DFT results

When tetragonal Na₆SnO₅ (I4mm) is calculated with DFT (r2SCAN), the zz component of the Sn electric-field-gradient tensor in its principal axis system is 4.64 ×10²¹ V/m² and the η of the EFG at Sn is 0.00.

When orthorhombic BaLaCuSe₃ (Cmcm) is calculated with r²SCAN+rVV10 shifted to the HSE06 gap, the calculated onset energy in excess of the band gap E_g is 0.51 eV, the lowest photon energy with direct absorption coefficient α_dir ≥ 10 μm⁻¹ is 3.46 eV, the direct-transition absorption coefficient α(589 nm) is 0.00 per μm and the limiting efficiency of a 0.5-micrometre-thick solar cell based on the direct absorption spectrum is 9.9 %.

When tetragonal ErNi₄P₂ (P4₂/mnm) is calculated with DFT (r2SCAN), the ΔH_f is -0.88 eV/atom.

We ran DFT (r2SCAN) on orthorhombic Mg₅IrAu₂ (Pbam) and found that its optical absorption per unit volume of a small spherical particle in water between 400 and 700 nm is 15 μm²/μm³ and its optical absorption per unit volume of a small spherical particle in water between 700 and 1350 nm is 3.3 μm²/μm³.

When GdCu4Au (F-43m) is calculated with DFT (r2SCAN), the minimum Cu–Cu interatomic distance is 2.49 Å, the minimum copper–gold bond distance d_min is 2.94 Å and the minimum gadolinium–copper bond distance d_min is 2.94 Å.

When BaLaRu2Ge2 (P4mm) is calculated with DFT (r2SCAN), the optical absorption per unit volume of a small spherical particle in water between 400 and 700 nm is 14 μm²/μm³ and the optical absorption per unit volume of a small spherical particle in water between 700 and 1350 nm is 5.8 μm²/μm³.

We ran r²SCAN+U on Fe4As5O13 (P-1) and found that its splitting between the top valence band and the next same-spin band is 0.02 eV and its absolute energy difference between the majority- and minority-spin VBMs is 0.58 eV.

When monoclinic C₁₃H₁₇NO (P2₁) is calculated with r²SCAN+rVV10, the N 2p electron count per atom (filled states) is 3.8 and the band center ε_2p − E_VBM of occupied N states is -4.79 eV.

When filled beta-manganese Mo₃Co₂N is calculated with DFT (r2SCAN), the net magnetization is 0.50 μB per atom.

When MgInAlO4 (P4122) is calculated with r²SCAN with spin–orbit coupling, the spin-splitting energy ΔE (VB) is 0.00 meV and the conduction-band spin splitting is 0.00 meV.

We ran DFT (r2SCAN) on trigonal K₃Ti₂NbO₈ (P-3m1) and found that its convex hull distance ΔE_hull is 57 meV atom⁻¹, its cohesive energy per atom is 5.74 eV/atom and its crystallographic density D_x is 3.33 g/cc.

We ran hybrid DFT (HSE06) on cubic BaZrS₃ (Pm-3m) and found that its calculated smallest direct band-gap energy E_g,dir is 1.65 eV and its calculated band gap including spin-orbit coupling is 1.17 eV. As measured, BaZrS3 (distorted perovskite, Pnma) has a band gap of 1.85 eV (ceramic, optical measurement). As measured, BaZrS3 (perovskite, Pnma) has a band gap of 1.73 eV (direct, UV-Vis and photoluminescence).

We ran r²SCAN+rVV10 on C20H30Br2Th (Fmm2) and found that its magnitude of the Br quadrupole coupling constant is 72.3 MHz and its highest Br NQR frequency is 38.3 MHz.

When monoclinic Sr₂Pd₆AuGe (C2/m) is calculated with DFT (r2SCAN), the Pd 4d electron count per atom (filled states) is 9.5, the occupied Pd 4d band centre relative to E_F is -2.60 eV, the Au 5d electron count per atom (filled states) is 9.7, the occupied Au 5d band centre relative to E_F is -4.36 eV, the Ge 4s electron count per atom (filled states) is 1.5 and the occupied Ge 4s band centre relative to E_F is -9.22 eV.

When monoclinic Sr₃Ag₂Zn₄ (C2/m) is calculated with DFT (r2SCAN), the Sr 4d partial density of states at the Fermi level per eV per Sr atom is 0.88, the Ag 4d partial density of states at the Fermi level per eV per Ag atom is 0.033 and the Zn 3d partial density of states at the Fermi level per eV per Zn atom is 0.005.

We ran DFT (r2SCAN) on orthorhombic NaAc(CO₃)₂ (Pmc2₁) and found that its O 2p electron count per atom (filled states) is 4.7 and its band center ε_2p − E_VBM of occupied O states is -3.01 eV.

When tetragonal Sr₂TiPd₄Sb₃ (P-4m2) is calculated with DFT (r2SCAN), the zz component of the Sr electric-field-gradient tensor in its principal axis system is -1.77 ×10²¹ V/m², the η of the EFG at Sr is 0.51, the magnitude of the Sr quadrupole coupling constant is 13.1 MHz, the highest Sr NQR frequency is 2.13 MHz, the zz component of the Ti electric-field-gradient tensor in its principal axis system is 0.06 ×10²¹ V/m² and the η of the EFG at Ti is 0.00.

We ran DFT (r2SCAN) on hexagonal Mg₆Cd₂Ga (P-62m) and found that its optical absorption per unit volume of a small spherical particle in water between 400 and 700 nm is 6.6 μm²/μm³ and its optical absorption per unit volume of a small spherical particle in water between 700 and 1350 nm is 1.9 μm²/μm³.

We ran hybrid DFT (HSE06) on tetragonal Na₅Fe₃F₁₄ (P4/mnc) and found that its maximum absolute site-projected moment within Fe spheres is 4.11 μ_B and its maximum absolute site-projected moment within F spheres is 0.11 μ_B. Experimentally, Na5Fe3F14 (γ, P42212) has an ordered moment of 5.2 μB (for Fe, neutron diffraction).

When Ca3Zn2Sn7 (P2/m) is calculated with DFT (r2SCAN), the Ca 3d partial density of states at the Fermi level per eV per Ca atom is 0.27, the Zn 3d partial density of states at the Fermi level per eV per Zn atom is 0.012, the Sn 5s partial density of states at the Fermi level per eV per Sn atom is 0.064 and the Sn 5p partial density of states at the Fermi level per eV per Sn atom is 0.37.

When orthorhombic Ca₃AlSb₃ (Cmce) is calculated with r²SCAN+rVV10, the avg. Bader vol. (Ca) is 15.7 Å³, the avg. Bader vol. (Al) is 9.5 Å³ and the avg. Bader vol. (Sb) is 51.5 Å³.

We ran DFT (r2SCAN) on orthorhombic Ca₂Ru₃Ir₂B₄ (Fmmm) and found that its average QTAIM charge of Ca is 1.41 e, its average QTAIM charge of Ru is -0.36 e, its average QTAIM charge of Ir is -0.58 e and its average QTAIM charge of B is -0.15 e.

When Pt2InSe3 (P-3m1) is calculated with DFT (r2SCAN), the Pt 5d electron count per atom (filled states) is 8.7, the occupied Pt 5d band centre relative to E_F is -4.21 eV, the In 5s electron count per atom (filled states) is 1.6, the occupied In 5s band centre relative to E_F is -4.90 eV, the In 5p electron count per atom (filled states) is 1.4 and the Se 4p electron count per atom (filled states) is 4.3.

When monoclinic Zn₂Ge₃O₈ (C2/m) is calculated with r²SCAN shifted to the HSE06 gap, the lowest photon energy with direct absorption coefficient α_dir ≥ 1 μm⁻¹ is 4.93 eV, the calculated onset energy in excess of the band gap E_g is 0.74 eV, the lowest photon energy with direct absorption coefficient α_dir ≥ 10 μm⁻¹ is 5.71 eV, the direct-transition absorption coefficient α(589 nm) is 0.00 per μm and the limiting efficiency of a 0.5-micrometre-thick solar cell based on the direct absorption spectrum is 0.0 %.